Compound & Symmetry & System & lab value & Theory & Remark & Magnetic moment per atom [μB/atom] \\
\hline
L12 Fe3Ge & - & - & saturation moment per atom 1.65 μB (cubic L1_2 (ε1), 0 K) & PBE & - & 1.57 \\
LuVCd & Fmm2 & - & - & revPBE & - & 0.00 \\
MnKS2 & C2/c, #15 & - & - & PBEsol & - & 0.50 \\
Mo3Co & P4/mmm & on the lattice of Fe3Co & - & PBE & - & 0.31 \\
ZnMnTe2 & Pmmm & on the lattice of CdMnTe2 & - & LAK & - & 0.00 \\
PbMnO3 & R3c, #161 & - & - & PBEsol & not the ground state & 0.60 \\
VCr2AlO6 & R3 & -2% biaxial strain in the (0001) plane & - & PW91 & not the ground state & 0.80 \\
Heusler GaNi2Ti & Fm-3m, #225 & cell parameters taken from TiNi2Al & - & PBEsol & - & 0.00 \\
CoRu7 & Pmmm, #47 & +1.6% isotropic strain within the (001) plane & - & PBE & - & 0.16 \\
Ag3V & Pm-3m, #221 & uniaxially strained by +1% along [111] & - & PBE & - & 0.90 \\
FeRuSc2O6 & R3, #146 & - & - & r2SCAN & doubtful: the cells may be in different spin or electronic states, so their differences needn't come from the stated change & 0.40 \\
GaAg4V2Si & R-3m, #166 & - & - & PBEsol & - & 0.59 \\
TaRuBa2O6 & P4/mmm, #123 & +2% isotropic strain within the (001) plane & - & HSE06 & - & 0.11 \\
OsTaLi2O6 & R3, #146 & -2.4% isotropic strain within the (0001) plane & - & PBE & - & 0.28 \\
MnCs2Te2 & Ibam, #72 & uniaxially strained by -3% along [010] & - & LDA & - & 1.00 \\
Fe6Ti2LiO13 & P1, #1 & - & - & r2SCAN & - & 0.86 \\
Ni20Ta3B6 & Fm-3m, #225 & - & - & PBE & - & 0.00 \\
Ni3Nb & Pm-3m, #221 & - & - & PBE & - & 0.17 \\
Cs4Rb2V2O7 & P21/c & - & - & r2SCAN & - & 0.00 \\
sarcopside-type Ni3P2O8 & - & - & - & LAK & - & 0.46 \\
MnTe (manganese(II) telluride) & P63/mmc, #194 & +3% (11-20) biaxial strain, out-of-plane dimension fixed & - & PBE & - & 0.00 \\
Fe3Pd & Fm-3m, #225 & - & - & PBE & - & 2.15 \\
BaCaRu2O6 & I-42m & - & - & PBEsol & - & 0.37 \\
Co3Ca2Si4 & Ibam, #72 & - & - & PBE & - & 0.00 \\
Mn3Li2AsO8 & C2/m, #12 & - & - & r2SCAN & - & 0.29 \\
KCrF3 & Pm-3m & at 2 GPa & - & LDA & - & 0.80 \\
L10 NiFe & P4/mmm & -3% biaxial strain in the (001) plane & unstrained NiFe (alloy, Fm-3m): saturation moment per atom 1.64 μB (magnetic induction) & r2SCAN & - & 1.70 \\
SrPbRu2O6 & I-42m & -1% biaxial strain in the (110) plane & - & PBEsol & - & 0.28 \\
SnMnTlF7 & Cmcm, #63 & - & - & PBE+U & - & 0.00 \\
Ru3VZr2Si3 & Amm2, #38 & +2% isotropic strain within the (001) plane & - & BLYP & - & 0.13 \\
MoCrTi4N6 & C2/m, #12 & uniaxially strained by +3.6% along [100] & - & PBE & - & 0.20 \\
hexagonal gadolinium(III) chloride & - & +2% axial strain along [0001] at fixed cross-section & unstrained GdCl3 (P63/m): saturation moment per atom 1.75 μB & LDA & - & 1.75 \\